Simulation summary

- Ti₄CN₃ (R3̄m), -1.5% (0001) biaxial strain: DFT (PBE) calculated bandgap energy 0.0 eV
- magnesium copper selenide (MgCuSe₂) (P3m1), applied [112̄0]–[0001] shear of +3%: DFT (PBE) mean distance to the closest neighbouring atom 2.461 Å, minimum first-shell distance around Se 2.435 Å, first-shell Se bond distance (max.) 2.624 Å
- ZnAg3 (Cmmm): DFT (r2SCAN) (remark: doubtful) DOS within ~0.2 eV of E_F 0.269 states/eV per atom
- intermetallic MnFe₂Co₂ (Imm2), under uniaxial strain of -3% in the [100] direction: DFT (PBEsol) (remark: doubtful) first-shell Co bond distance (max.) 2.439 Å, average Poisson strain 0.035 %
- platinum palladium nickel silicide (PtPd₂NiSi₄) (Pm), +2.4% (100) biaxial strain: DFT (PBE) lattice parameter a 5.412 Å, lattice parameter b 3.572 Å, c lattice constant 6.155 Å, volumetric mass density 8.081 g cm⁻³, mean distance to the closest neighbouring atom 2.411 Å, minimum first-shell distance around Pt 2.490 Å
- Fe₂BaP₂I₂ (Immm), +1% axial strain along [100] at fixed cross-section: DFT (PBEsol) max. atomic spin moment m_s 1.216 Bohr magnetons, ΔE vs. the undeformed cell 0.640 meV atom⁻¹, uniaxial stress (tension positive) 0.774 GPa
- strontium hafnium bismuth antimonide (SrHfBi₂Sb₄) (P4/mmm), +1% (001) biaxial strain: DFT (PBEsol) strain component in the direction normal to (001) -1.590 %
- ScIn₆BN₈ (P4̄2m): GFN1-xTB (tight binding) B_0 98 GPa
- LiSbSe₂ (Cmme): PET-OMat-S (machine-learned potential) atomic volume 23 Å³/atom
- L12 Fe3Al (Pm-3m): DFT (PBE) calculated bandgap energy 0.0 eV; vs experiment: Fe3Al (Fm-3m): band gap 0 eV (metallic, no gap)
- ordered Mg₀.₃₇₅Hg₀.₆₂₅O (Pm): DFT (PBE) volumetric mass density 7.935 g cm⁻³, mean distance to the closest neighbouring atom 2.092 Å, lattice parameter a 8.490 Å, lattice parameter b 3.479 Å, c lattice constant 8.582 Å, cell angle beta (conventional cell) 96.39 °
- wurtzite boron nitride: DFT (LDA) (remark: without LO-TO splitting) highest-frequency Γ mode without LO–TO splitting 1135 1/cm; vs experiment: BN (hexagonal, AA' stacking, P63/mmc): highest zone-centre phonon 1366 cm⁻¹ (Raman spectroscopy)
- Sn3Hf3P5N3 (P-6): MACE-MPA-0 (machine-learned potential) minimum optical phonon frequency ω_min at the Γ point (imaginary modes negative) -120.8 1/cm
- CuPt-ordered GaAlAs2 (R3m), at 0.5 GPa: GW (G0W0@PBE) calculated lowest direct band-gap energy E_dir 1.530 eV
- sodium strontium indium phosphide (NaSrIn₃P₄) (P4̄3m): PBE+D3(BJ) harmonic average of the effective mass of holes over crystal directions 0.164 m0
- yttrium scandium nitride (YSc₂N₃) (Immm), under 4 GPa pressure: DFT (r2SCAN) (remark: without LO-TO splitting) highest-frequency Γ mode without LO–TO splitting 569 1/cm